Simulation summary

InVCSn [P3m1, no. 156], under 0.5 GPa pressure by GGA-PBE -> total magnetic moment per atom 0.16 μ_B/atom
HfTi₂SiO₈ [Pmm2, no. 25] by GGA-PBEsol -> effective mass of electrons 0.78 m₀
BaPbZr2O6 [P4/mmm] by HSE06@PBE -> calculated energy gap 4.66 eV
ScGaAl₂N₄ [Cm, no. 8], -4.5% strain along the [010] axis, no transverse cell relaxation by GGA-PBE -> hole effective mass mh* harmonically averaged over directions 1.143 m₀, energy relative to the unstrained structure 24.14 meV per atom, uniaxial stress (+ tensile, − compressive) -14.95 GPa
tetragonal barium titanium oxide, -1% isotropic strain within the (100) plane by r2SCAN+SOC -> average volume per atom 12.8 Å^3/atom; vs lab value: unstrained BaTiO3 (P4mm): volume 12.86 Å³/atom (diffraction)
wurtzite Si₀.₅Ge₀.₅ by MACE-MPA-0 (machine-learned potential) -> arithmetic mean of the Voigt and Reuss shear moduli 46.43 GPa, Young's modulus (Voigt–Reuss–Hill average) 116.0 GPa, relative total energy (Imm2 phase taken as zero) 11.39 meV per atom, VRH Poisson's ratio 0.249, Vickers hardness (empirical model) 7.012 GPa, aggregate compressional wave velocity VP 6.032 km/s
Co₂NiCu₂ [P3m1, no. 156], -1.5% uniaxial deformation along [0001] by GGA-PBEsol -> total magnetic moment per atom 0.75 μ_B/atom
Ga₆TeSe₂S₃, nanosheet, uniaxial strain εxx = -1.6%, x ∥ shortest lattice vector by HSE06@PBE (remark: doubtful) -> electron affinity 3.72 eV
zinc blende ZnS [F-43m, no. 216] by revPBE -> effective mass of electrons 0.18 m₀; vs lab value: electron mass 0.3 m_e (zincblende, 298 K)
SnGeSi₄ [P3m1, no. 156], +0.75% uniaxial deformation along [1-100] by DFT-LDA -> calculated smallest valence-to-conduction band gap at the same k-point 0.398 eV
cadmium(II) oxide [P4₂/mnm, no. 136] by DFT-LDA -> elastic modulus C44 13.59 GPa, VRH Poisson's ratio 0.440
ilmenite-type MnSnO3 [R-3], +1.5% uniaxial strain along [1-100] by GGA-PBEsol -> maximum site-projected spin moment 4.305 μ_B, energy relative to the unstrained structure 1.309 meV per atom, uniaxial stress (+ tensile, − compressive) 2.454 GPa
TiGe [P6₃/mmc, no. 194] by r²SCAN (remark: doubtful) -> average electron speed at the Fermi level 2.911 10⁵ m/s
ordered Zr₀.₂₅Ti₀.₇₅Si [Pmmm, no. 47] by GGA-PBEsol -> average volume per atom 15.0 Å^3/atom
HfSnS2Se2 [Pm], +2.4% biaxial strain in the (100) plane by vdW-DF -> energy relative to the unstrained structure 6.340 meV per atom, mean in-plane normal stress in the tension-positive convention 1.508 GPa
RuCo [R-3m, no. 166], applied [11-20]–[0001] shear of +1.12% by GGA-PBEsol (remark: not the ground state; doubtful) -> total magnetic moment per atom 0.44 μ_B/atom
alpha-tin [Fd-3m, no. 227] by GGA-PBE -> bulk modulus B0 36 GPa; vs lab value: bulk modulus 42.5 GPa (semiconducting form)
antimony(III) selenide [Pnma, no. 62], -1.5% uniaxial deformation along [010] by PBE+D3 -> average volume per atom 28.1 Å^3/atom; vs lab value: unstrained Sb2Se3 (Pnma): volume 26.92 Å³/atom (diffraction)
ordered ZnS₀.₅Te₀.₅ [P3m1, no. 156], under 1.5 GPa pressure by GGA-PBE -> unit-cell edge length a 4.074 angstrom, lattice parameter c 6.706 angstrom, theoretical density 5.003 g/cm³, average nearest-neighbor distance ⟨dNN⟩ 2.424 angstrom
MnCoNi6 [P4/mmm] by GGA-PBEsol -> unit-cell edge length a 3.486 angstrom, lattice parameter c 7.007 angstrom, theoretical density 9.091 g/cm³, average nearest-neighbor distance ⟨dNN⟩ 2.449 angstrom
SbAuPdSn [P3m1, no. 156] by GGA-PBEsol -> average volume per atom 21.3 Å^3/atom
ordered TaAs₀.₅P₀.₅ [Imm2, no. 44] by GGA-PBEsol (remark: doubtful: it includes the strain energy of another functional's geometry) -> ΔE relative to the P-6m2 ordered structure (25% unlike pairs) 24.04 meV per atom
ordered Na₀.₅Li₀.₅C [C2/c, no. 15], -0.75% isotropic strain within the (001) plane by MACE-MPA-0 (machine-learned potential) -> average volume per atom 14.5 Å^3/atom
Sn₂GeSiO₈ [Pmmm, no. 47], +1% isotropic strain within the (100) plane by MACE-MPA-0 (machine-learned potential) -> average volume per atom 11.0 Å^3/atom
GeSiCSn [P-4m2] by GGA-PBEsol -> density of electronic states g(E) within roughly 0.2 eV on either side of the Fermi level 0.218 states/eV per atom
FeNiB₂ [I-4m2, no. 119] by GGA-PBE -> formation energy per atom -0.31 eV atom⁻¹
AlIn5As6 [Cm], -1% uniaxial strain along [010] by GGA-PBEsol -> energy relative to the unstrained structure 0.648 meV per atom, uniaxial stress (+ tensile, − compressive) -0.725 GPa
ordered HfS₀.₄Se₁.₆ [P-3m1, no. 164], +3% isotropic strain within the (0001) plane by PBE+D3(BJ) -> average volume per atom 24.8 Å^3/atom
potassium trifluorostannate(II) [Pm-3m, no. 221] by r²SCAN -> average volume per atom 20.2 Å^3/atom; vs lab value: KSnF3 (P-1): volume 19.00 Å³/atom (293 K, diffraction)
Cd₄SSe₂Te [Cm, no. 8], -3% uniaxial deformation along [010] by HSE06@PBE -> calculated energy gap 0.94 eV
Sc₃Ta₃Al₂N₂ [Amm2, no. 38], +2% uniaxial deformation along [100] by GGA-PBEsol -> density of electronic states g(E) within roughly 0.2 eV on either side of the Fermi level 0.629 states/eV per atom, energy relative to the unstrained structure 3.884 meV per atom, uniaxial stress (+ tensile, − compressive) 3.856 GPa
Al₂BN₃ [P3m1, no. 156], under 6 GPa pressure by GGA-PBE -> hole effective mass mh* harmonically averaged over directions 0.857 m₀